First-principles data

1. BAl2PAs2 in Immm: HSE06 lowest zone-center optical phonon frequency (negative if imaginary) -525.8 cm^-1
2. Pb<sub>2</sub>SrS<sub>3</sub> in P-3m1, #164: LDA cell volume per atom 25.8 Å³/atom
3. NbNi<sub>2</sub>In in P4/mmm, #123: HSE06 density of states N(E) averaged over approximately E<sub>F</sub> ± 0.2 eV 0.376 states/eV per atom, avg. Fermi velocity v<sub>F</sub> 5.641 10⁵ m/s
4. Be2SSe in I-42d, at 16 GPa: PBEsol ε<sub>s</sub> 7.2
5. PtAg<sub>3</sub> in P4/mmm, #123: r2SCAN product of resistivity and electron mean free path in the ab plane 8.427 10⁻¹⁶ Ω m², c-axis resistivity–mean free path product 13.61 10⁻¹⁶ Ω m²
6. AlB2-type chromium diboride, (11-20)-plane biaxial strain: +2.25%, cell clamped out of plane: r2SCAN+SOC density of states N(E) averaged over approximately E<sub>F</sub> ± 0.2 eV 0.366 states/eV per atom, largest atomic spin magnetic moment 2.283 Bohr magnetons, maximum absolute site-resolved orbital moment m<sub>orb</sub> 0.011 Bohr magnetons [lab value: unstrained CrB2 (hexagonal C32 (AlB2-type), P6/mmm): ordered moment = 0.5 μB (single crystal, for Cr, neutron scattering)]
7. CaAl2O4 in P21/m, +1.2% uniaxial strain along [100]: HSE06+BSE refractive index n at 589 nm with electron-hole interaction 1.846 [lab value: unstrained CaAl2O4 (P21/c): refractive index = 1.643 (at 589 nm, single value)]
8. CdAl<sub>2</sub>O<sub>4</sub> (cadmium aluminum oxide) in Pnma, #62: PBEsol (remark: doubtful) direction-averaged hole mass m<sub>h</sub> (harmonic mean) 3.358 m0
9. GaNbO<sub>4</sub> (gallium orthoniobate) in F-43m, #216, uniaxially strained by +1.5% along [110]: N12 cell volume per atom 24.6 Å³/atom [lab value: unstrained GaNbO4 (C2): volume = 12.59 Å³/atom (diffraction)]
10. NaMgAsO<sub>4</sub> in I-4, #82: MACE-MPA-0 (machine-learned potential) (remark: without LO-TO splitting) top zone-centre optical mode 805 cm^-1
11. Ba<sub>4</sub>H<sub>4</sub>At<sub>3</sub>I in I4mm, #107: optB88-vdW (remark: without LO-TO splitting) top zone-centre optical mode 837 cm^-1
12. ZrRu<sub>4</sub>Si<sub>3</sub> in P4/mmm, #123, constrained to the ZrRu<sub>4</sub>Al<sub>3</sub> lattice: r2SCAN density of states N(E) averaged over approximately E<sub>F</sub> ± 0.2 eV 0.185 states/eV per atom
13. Mg<sub>3</sub>Zn<sub>3</sub>GeO<sub>8</sub> in C2/m, #12: r2SCAN+D3(BJ)-ATM cell volume per atom 10.0 Å³/atom
14. Hf<sub>3</sub>InN<sub>4</sub> in Pm-3m, #221: PBEsol density of states N(E) averaged over approximately E<sub>F</sub> ± 0.4 eV 0.271 states/eV per atom, isotropic shear modulus μ (Hill approximation) 120.8 GPa, E<sub>Hill</sub> 310.7 GPa, maximum zone-centre vibrational frequency of the computational cell 473.9 cm^-1, mixing energy relative to HfN and InN in the Fm-3m structure 141.8 meV atom⁻¹, Voigt-Reuss-Hill Poisson ratio ν<sub>VRH</sub> 0.286
15. VSe<sub>2</sub> (vanadium(IV) selenide) in P4<sub>2</sub>/mnm, #136: N12 (remark: without LO-TO splitting) top zone-centre optical mode 326 cm^-1
16. VInO<sub>2</sub> in R-3m, #166: HISS cell volume per atom 12.8 Å³/atom
17. CdSbO<sub>2</sub>F in P2<sub>1</sub>/m, #11, (100)-plane biaxial strain: -0.5%: rVV10 strain energy E<sub>s</sub> 0.325 meV atom⁻¹, ⟨σ<sub>∥</sub>⟩ (tension positive) -0.652 GPa
18. BaSrBiSbO<sub>6</sub> in Cm, #8: MS1 cell volume per atom 15.5 Å³/atom
19. CdAu<sub>2</sub>Al in P4/mmm, #123: PBEsol incompressibility 124 GPa
20. TiNbMoP3 in R3: HSE06 formation energy from the elements -1.06 eV atom⁻¹
21. Hf<sub>2</sub>W in C2/m, #12: r2SCAN lowest zone-center optical phonon frequency (negative if imaginary) 65.02 cm^-1
22. MgLaAgAu in R3m, #160: r2SCAN basal-plane ρ<sub>e</sub>-ph at 300 K 18.02 μΩ-cm, phonon-limited resistivity along the c axis at 300 K 40.74 μΩ-cm, λ 0.465, electron mean free path at 300 K 5.883 nm
23. PtGeTe in Pmn2<sub>1</sub>, #31: PBEsol cell volume per atom 21.3 Å³/atom
24. CaMg2La in Fm-3m: PBEsol λ 0.435, electron mean free path at 300 K 3.923 nm